* Zr6CoSb2 in P-62m: r2SCAN cell volume per atom 21.2 Å³ per atom
* SbTe in P-3m1: r2SCAN+D4 density 6.34 g/cc, DOS at the Fermi level 0.017 per eV per atom
* SnIn₂Te in I4̄2d: HSE06+D3 cell volume per atom 34.6 Å³ per atom
* BaY2ZnO5 in Pnma: r2SCAN+rVV10 density 6.21 g/cc, ΔE vs. competing phases -2 meV per atom, cohesive energy per atom 6.21 eV atom⁻¹
* V₂Bi₄O₁₁ in P2₁/c, point defect Cr_Bi: r2SCAN, against HSE06's band edges E_C − E_D 1.49 eV, acceptor transition level relative to the valence band maximum 2.78 eV, ionisation energy of the defect's deepest level with respect to the closer band edge 1.61 eV
* Ga₂BaSe₄ in Cccm, (023) surface plane: r2SCAN+rVV10 (remark: may be polar) surface formation energy 0.53 J/m2
* Pt₅Mn₃ in Cmmm, (221) surface plane: r2SCAN work function Φ 4.95 eV
* Mg in P6₃/mmc, (0001) surface plane: r2SCAN surface formation energy 0.56 J/m2
* GaPO₄ in I4̄, no spin: r2SCAN cell volume per atom 14.9 Å³ per atom [observed: GaPO4 (P3121): volume 12.60 Å³/atom (173 K, diffraction)]
* Ga₇Cu₈BiO₁₆ in P1, (1̄11) surface plane: r2SCAN (remark: may be polar) surface formation energy 0.70 J/m2
* SrGa2 in P6/mmm, (11-22) surface: r2SCAN+rVV10 work function Φ 3.47 eV
* Bi4Te3S3 in R3m: r2SCAN+D4 shear modulus 18 GPa, modulus of elasticity 45 GPa
* NiCaGe₃ in I4mm: r2SCAN E_form -0.44 eV atom⁻¹
* Mn₁₅Ca₈NaSb₁₆ in Cm: r2SCAN+rVV10 maximum magnetic moment on an individual atom 4.29 μ_B, saturation magnetisation μ_0M_s 0.06 T, abs(P(E_F)) 3 %, energy of the lowest non-ferromagnetic order relative to the ferromagnetic state -206 meV per magnetic atom
* InYBa₂Te₅ in Cmc2₁, (010) surface plane: r2SCAN+rVV10 ionization potential (IP) 5.07 eV
* ZnAlSbTe in R3m: a fit to the RPA's screening (on r2SCAN's bands) screening wave vector 1.14 Å⁻¹